Simulation summary

monoclinic Ba2BiSb3O8 [Cm] by PBEsol+D3 => hole mass (harmonic mean over directions) 1.390 m_e
Ca2PtAu [Fm-3m], neutral Pt vacancy, 32-atom cell by r²SCAN => density of states within about 0.4 eV of the Fermi level 0.465 states/eV per atom
monoclinic Cd2ZnWO6 [P2_1/c] by GGA-PBEsol => transverse speed of sound in a polycrystal 2.560 km/s, elastic Debye temperature 381.0 K
rhombohedral Hf2Zr3C2N3 [R3m] by r²SCAN => lattice constant a 3.263 Å, lattice constant c 39.98 Å
monoclinic V4CrRh [P2/m] by PET-OMat-S (machine-learned potential) => volume 13.1 Å³/atom
cubic CsInBr3(110) slab [Fm-3m], film 8.0 angstroms in thickness by HISS => electron affinity 3.58 eV
cubic VRu3(111) slab [Pm-3m], film 8.7 angstroms in thickness by PET-OMat-S (machine-learned potential) => surface energy 2.09 J/m2
tetragonal Mg2VNi9 [P4/mmm], titanium at the vanadium position, site fraction 1/4 by r2SCAN+rVV10 (remark: doubtful: the average over energy may be far from the value at the Fermi level itself, and can even change the other way) => density of states within about 0.4 eV of the Fermi level 0.664 states/eV per atom, spin polarisation near the Fermi level -52.26 %
tetragonal Ac4Cu4O4SeS3 [I4mm] by GGA-PBEsol => volume 17.8 Å³/atom
orthorhombic NbV2Ir5 [Amm2] by MS1 => density of states within about 0.4 eV of the Fermi level 0.734 states/eV per atom, energy of mixing from V3Ir5 and Nb3Ir5 in the Amm2 structure 4.572 meV/atom
monoclinic BiInTe3 [Cm] by HSE06+D3(BJ) (remark: doubtful) => volume 30.8 Å³/atom
monoclinic Nb3Co4Ag [C2/m] by r²SCAN => density of states within about 0.4 eV of the Fermi level 0.565 states/eV per atom, spin polarisation near the Fermi level 49.56 %, largest spin moment on one atom 1.495 μB
tetragonal Co2AlGe [P4/mmm], neutral aluminum-on-cobalt antisite defect, 32-atom host supercell by DFT-LDA => density of states within about 0.4 eV of the Fermi level 0.580 states/eV per atom
tetragonal Hf3Si2 [P4/mbm] by r²SCAN => volume 17.9 Å³/atom
tetragonal Li2MgGeTe4 [I-4], iodine at the tellurium position, site fraction 1/16 by r²SCAN => net spin moment of the cell 1 μB, largest spin moment on one atom 0.232 μB
monoclinic Rb2TeN2 [C2/c], oxygen at the nitrogen position, site fraction 1/12 by HSE => theoretical widest gap near the Fermi level 2.053 eV, theoretical gap between filled and empty levels 2.053 eV, net spin moment of the cell 1 μB, largest spin moment on one atom 0.334 μB
orthorhombic Co3Ag [Pmmn] by HSE => net moment 1.59 μB/atom
trigonal Sc3NiGa3Si2 [P31m], neutral gallium-on-silicon antisite defect, vs. pure elements, 27 atoms/cell by GGA-PBEsol => defect formation energy 0.11 eV
orthorhombic In2PAs(010) slab [Pmn2_1], film 17.0 angstroms in thickness by r²SCAN => ionization energy 5.14 eV
VW8Mo4 [R-3m], (10-11) surface, 11.4 Å film by r²SCAN => mean distance to the nearest neighbour 2.615 Å, distance between the film's outermost nuclei 10.72 Å, shortest distance between two atoms 2.477 Å
tetragonal molybdenum phosphide [I4_1md] by r2SCAN+SOC => energy of formation -0.66 eV/atom
orthorhombic silicon carbide [Cmc2_1] by r²SCAN => volume 10.3 Å³/atom; vs experimental value: volume 10.35 Å³/atom (292 K, diffraction)
tetragonal Ca2NbPt3Ge4 [P-4m2], neutral platinum-on-germanium antisite defect (site 2 of 3), 30-atom host supercell by r²SCAN => mean outward shift of the defect site's first shell of neighbours 0.187 Å, largest shift of a host atom 0.216 Å
tetragonal CaAg4Zn2(100) slab [I4/mmm], film 10.4 angstroms in thickness by r2SCAN+rVV10 => surface energy 1.24 J/m2